Computed values

Task: estimate the optB86b-vdW result for neutral Rh on the Al site (Rh_Al) in tetragonal intermetallic Mg2Rh2Al in P4/mbm, no. 127 (supercell size: 40 atoms).
Answer: density of states N(E) averaged over approximately E_F ± 0.4 eV 0.352 states/eV per atom

Task: estimate the DFT-PBEsol result for cubic MnFeRhSi (manganese iron rhodium silicide) in F-43m, no. 216.
Answer: density of states N(E) averaged over approximately E_F ± 0.4 eV 0.643 states/eV per atom, spin polarization near E_F 85.62 % and largest on-site spin moment 2.924 μ_B

Q: What does DD-r2SCANH give for the neutral I vacancy (V_I) (next to 6 Sr) in hexagonal SrCaNI in P-6m2, no. 187 (supercell size: 32 atoms) (remark: doubtful)?
A: The total magnetic moment per cell is 0.500 μ_B and the largest on-site spin moment is 0.011 μ_B.

Task: estimate the GAM result for a Sr dopant on a La site (Sr_La) in orthorhombic BaLaCuSe3 (barium lanthanum copper selenide) in Pnma, no. 62 (1/8 substitution) (remark: doubtful: it includes the strain energy of another functional's geometry).
Answer: energy of substitution 1.5 eV

Q: What does DFT (r2SCAN) give for a Pb dopant on an In site (Pb_In) in hexagonal YInO3 in P63cm, no. 185 (1/6 substitution)?
A: The cell length a is 6.325 Å, the unit-cell parameter c is 12.36 Å, the ⟨d⟩ from the doped site to its 5 NNs is 2.246 Å and the change in cell volume per atom is 1.866 %.

Q: What does DFT (r2SCAN) give for Mg substituting for Zn in Cu2ZnSnSe3Te in Cm (1 in 4)?
A: The cell length a is 8.263 Å, the lattice constant b is 8.212 Å, the unit-cell parameter c is 7.122 Å, the ⟨d⟩ from the doped site to its 4 NNs is 2.623 Å and the change in cell volume per atom is 1.001 %.

Q: What does DFT (r2SCAN) give for triclinic Ti8C3N5 in P-1, no. 2?
A: The density of states N(E) averaged over approximately E_F ± 0.4 eV is 0.335 states/eV per atom.

Q: What does DFT (r2SCAN) give for the neutral vanadium vacancy (Vac_V) in tetragonal Ti2VCN2 in I4/mmm, no. 139 (30-atom cell, chemical potentials of the pure elements)?
A: The formation energy E_f is 3.6 eV.

Task: estimate the BEEF-vdW result for a Cu dopant on a Fe site (Cu_Fe) (8-fold site) in tetragonal Fe6SnSi (iron tin silicide) in P4/mmm, no. 123 (1/24 substitution).
Answer: density of states N(E) averaged over approximately E_F ± 0.4 eV 0.822 states/eV per atom, spin polarization near E_F -27.97 %, total magnetic moment per cell 42.84 μ_B and largest on-site spin moment 2.623 μ_B

Task: estimate the DFT (r2SCAN) result for orthorhombic intermetallic TaPt3 in Pmmn, no. 59.
Answer: volume per atom 16 Å3/atom
In experiments on it, the volume is 15.39 Å³/atom (diffraction).

Q: What does DFT-PBEsol give for the neutral Au vacancy (V_Au) in hexagonal intermetallic MnAu2Al in P63/mmc, no. 194 (supercell size: 32 atoms)?
A: The density of states N(E) averaged over approximately E_F ± 0.4 eV is 0.408 states/eV per atom, the spin polarization near E_F is -16.13 %, the total magnetic moment per cell is 32.86 μ_B and the largest on-site spin moment is 4.168 μ_B.

Q: What does DFT (r2SCAN) give for an O dopant on a N site (O_N) in tetragonal Sc2TiSnN (scandium titanium tin nitride) in P4/mmm, no. 123 (1/6 substitution)?
A: The density of states N(E) averaged over approximately E_F ± 0.4 eV is 0.805 states/eV per atom.